Computed values

In the lab, CsPbI3 (Pnma) shows a formation enthalpy of -538.9 kJ/mol (solution calorimetry in DMSO). δ-cesium lead triiodide was studied in r2SCAN+rVV10, corrected for spin-orbit coupling, where its formation enthalpy equals -1.14 eV per atom.
Within HSE06 hybrid DFT, EuIrGe3 (I4mm) is found to have a m_spin(Eu) of 6.89 Bohr magnetons.